Calculated properties

Within PBE0@PBE, a 2D sheet of tungstenite (WS$_2$) in P6$_3$/mmc, #194 (number of layers: 4) is found to have a conduction band minimum below the vacuum level of 3.45 eV. In experiments on WS2 (R3m), the electron affinity is 3.62 eV (film, 1 layer, inverse photoemission with UPS).